HSE06 predicts that Zn2As2O7 (zinc pyroarsenate) (space group C2/c) has a calculated band gap of 4.2 eV.
r2SCAN+U gives Ni2SiO4 (space group Fd-3m) a volume of 9 Å³ per atom. In experiments on Ni2SiO4 (Fd-3m), the volume is 9.30 Å³/atom (293 K, diffraction).
HSE06 gives CsCa2Cl5 (space group Cmmm) a calculated least direct gap of 6.59 eV.
r2SCAN gives Ti2W2AlC3 (space group R-3m) a net moment of 0.0 μB per atom.
r2SCAN gives HfNTe (space group P4/nmm) an energy of formation of -1.2 eV per atom.
the study of doping limits (r2SCAN, against HSE06's band edges) predicts that Ti2Ru4SnSi (space group P4/mmm) has a p-type doping limit above the valence-band top of -1.93 eV and a n-type doping limit below the conduction-band bottom of 0.24 eV.
r2SCAN+rVV10 gives Cs2Cd6S7 (space group P-421m) a density of 4.80 g/cm³, an energy above competing phases of 21 meV/atom and a cohesive energy of 3.01 eV/atom.
r2SCAN gives Mg9HgAl4Se16 (space group P-3m1) a volume of 23 Å³ per atom.
r2SCAN predicts that Hf4GaC3 (space group R-3m) has a calculated band gap of 0.0 eV.
the study of adsorption in HSE06 (starting from r2SCAN+rVV10's structures) predicts that the Na3CuSc2In2S8(1 0 2) surface (space group P2/m) (slab: large) has an adsorption energy of CO by HSE06 of -0.42 eV.
r2SCAN predicts that PtZn3 (space group Pm-3n) has a bulk modulus of 144 GPa.
r2SCAN+rVV10 predicts that orthorhombic CsPbCl3 (space group Pnma) has a net moment of 0.0 μB per atom.